Simulation summary

| formula | space group | system | functional | remark | result | observed |
|---|---|---|---|---|---|---|
| NbCaO$_{2}$S | P4/mmm, tetragonal | - | LDA | - | volume 15 Å³/atom | - |
| LaTi$_{3}$B | Pm$\bar{3}$m, cubic | using the Sc$_{3}$LaB cell parameters | LDA | - | density of states within about 0.2 eV of the Fermi level 2.165 states/eV per atom | - |
| SnGe$_{2}$Si$_{3}$N$_{8}$ | Pm, monoclinic | uniaxial ε_[001] = +2%, ε$_{⊥}$ = 0 | HSE06@PBE | - | calculated smallest direct gap 3.556 eV | - |
| W$_{3}$S$_{5}$Se | - | two-dimensional crystal | r2SCAN | doubtful | electron affinity 3.8 eV | - |
| WSMoO$_{9}$ | P2/m, monoclinic | - | PBEsol | - | mean distance from the S site to its 6 nearest neighbours 1.687 Å | - |
| MoMnP$_{2}$ | P$\bar{6}$m2, hexagonal | at 3 gigapascals | MACE-MPA-0 (machine-learned potential) | - | volume 13 Å³/atom | - |
| CoNiRu$_{2}$ | R$\bar{3}$m, rhombohedral | - | LDA | doubtful: it includes the strain energy of another functional's geometry | formation energy 0.2 eV/atom | - |
| MnZnTe2 | R-3m | +2.4% uniaxial strain along [0001], other dimensions held | CHGNet 0.3.0 (machine-learned potential) | - | energy relative to the unstrained cell 1.740 meV/atom; uniaxial stress, positive in tension 0.911 GPa | - |
| α-SnS | Pnma, orthorhombic | - | LDA | - | lowest optical phonon at the zone centre (negative if imaginary) 44.18 cm⁻¹ | - |
| Ga$_{3}$P$_{2}$As | Imm2, orthorhombic | [001] axis strained uniaxially by -1.2% | r2SCAN | - | hole mass (harmonic mean over directions) 0.194 m_e; energy relative to the unstrained cell 0.958 meV/atom; uniaxial stress, positive in tension -1.145 GPa | - |
| CuNb$_{2}$ | P4/mmm, tetragonal | - | SevenNet-l3i5 (machine-learned potential) | doubtful: it relaxed to a cell whose proportions differ from the given one's by over 8% | formation energy 0.6 eV/atom | - |
| ThCr2Si2-type Ni$_{2}$LaAs$_{2}$ | - | - | rVV10 | - | volume 18 Å³/atom | - |
| SrFI | P6$_{3}$/mmc, hexagonal | - | GLLB-SC | - | hole mass (harmonic mean over directions) 0.765 m_e | - |
| ordered Hf$_{1.5}$Zr$_{1.5}$N$_{2}$ | C2/m, monoclinic | [001] axis strained uniaxially by +3% | PET-OMAD-S (machine-learned potential) | - | volume 14 Å³/atom | - |
| zinc blende Si$_{0.5}$Ge$_{0.5}$ | F$\bar{4}$3m, cubic | - | MACE-MPA-0 (machine-learned potential) | - | bulk modulus 75 GPa | - |
| LaGaO3 | Pm-3m | - | PBE0 | - | calculated smallest direct gap 5.674 eV | LaGaO3 (Pnma): band gap 4.4 eV |
| Li$_{2}$Na$_{2}$TeSe$_{3}$ | P3m1, trigonal | at 0.5 gigapascals | PET-OMat-S (machine-learned potential) | - | volume 24 Å³/atom | - |
| CrGaO$_{3}$ | R3c, rhombohedral | - | PBE+U | - | electron effective mass 1.66 m_e | - |
| simple cubic Sn | - | Pm-3m starting model | SevenNet-l3i5 (machine-learned potential) | - | volume 30 Å³/atom | Sn (I41/amd): volume 27.05 Å³/atom (diffraction) |
| Ta2CSi | R-3m | - | PET-OMAD-S (machine-learned potential) | - | elastic constant C11 250.9 GPa; elastic constant C12 151.8 GPa; elastic constant C13 181.0 GPa; elastic constant C33 304.8 GPa; elastic constant C44 -39.17 GPa | - |
| Pt7FeNi8 | Fmmm | - | LDA | doubtful: it includes the strain energy of another functional's geometry | formation energy 0.0 eV/atom | - |
| InSr$_{2}$PS$_{6}$ | Pmm2, orthorhombic | - | PET-OMat-S (machine-learned potential) | - | volume 25 Å³/atom | - |
| BAlSb$_{2}$ | R3m, rhombohedral | - | PBE | - | elastic constant C44 36.11 GPa; Poisson's ratio (Hill average) 0.235; Vickers hardness (empirical estimate) 6.005 GPa; longitudinal speed of sound in a polycrystal 4.882 km/s; transverse speed of sound in a polycrystal 2.872 km/s; elastic Debye temperature 327.5 K | - |
| ordered Zn$_{0.75}$Hg$_{0.25}$Se | R3m, rhombohedral | - | PET-OMAD-S (machine-learned potential) | - | formation energy -0.5 eV/atom | - |